{"compound": "MgCd₂HgTe₄", "space_group": "Cm, No. 8", "system": "+1.2% uniaxial strain along [001]", "method": "DFT-PBEsol", "directionally averaged hole effective mass (harmonic mean) [m_e]": 0.161, "strain energy [meV/atom]": 0.535, "σ (uniaxial, tension positive) [GPa]": 0.461}
{"compound": "Sb₂SeTe₂", "space_group": "R3m, No. 160", "system": "+1.6% biaxial strain in the (0001) plane", "method": "HSE06@PBE", "remark": "doubtful: the gap is so narrow that the bands may be crossed or inverted", "computed smallest direct gap [eV]": 0.107, "lab value": "unstrained Sb2SeTe2 (alloy, R-3m): band gap 0.24 eV (300 K, infrared transmission)"}
{"compound": "Au₃Ag₃Sn₂", "space_group": "P4mm, No. 99", "system": "at 10 GPa", "method": "DFT-PBE", "unit-cell parameter a [angstrom]": 3.521, "c-axis length [angstrom]": 11.68, "crystal density [g/cm^3]": 13.21, "nearest-neighbor distance averaged over all atoms [angstrom]": 2.848, "average Au-site bond length (first coordination sphere) [angstrom]": 3.026}
{"compound": "Na₂Li₃F₅", "space_group": "I4/mmm, No. 139", "system": "+3% biaxial strain in the (001) plane", "method": "PET-MAD-S 1.6 (machine-learned potential)", "volume per atom [Å³/atom]": 10.4}